DFT results

* CuMgLa in P-62m: r2SCAN formation energy -0.2 eV/atom
* LiMoO3(OH)·H2O in P21: r²SCAN+rVV10 net magnetic moment 0.0 μB/atom
* trisodium trithioarsenite (Na3AsS3) in P213: r2SCAN density 2.57 g/cm³, energy above competing phases -56 meV/atom, cohesive energy 3.16 eV/atom; vs measured: density = 2.47 g/cm³
* MoTaLiO6 in P21/c, gap: G0W0, wavelength: 285, thickness: 500: r²SCAN with independent particles and G0W0's gap, at long wavelengths long-wave refractive index by independent particles 2.35, long-wave birefringence by independent particles 0.033
* RbCl3 in Pnma: HSE06 formation energy -1.1 eV/atom
* WAlB in Cmcm: PBEsol volume 11 Å³/atom
* KSbP2S6 in P21: r²SCAN+rVV10 volume 24 Å³/atom; vs measured: volume = 24.63 Å³/atom (293 K, diffraction)
* SrTl2O2 in P-3m1: an optimally tuned hybrid (PBE-based, with a spin-orbit correction) computed excess of the least direct gap over the band gap, by the optimally tuned hybrid 0.14 eV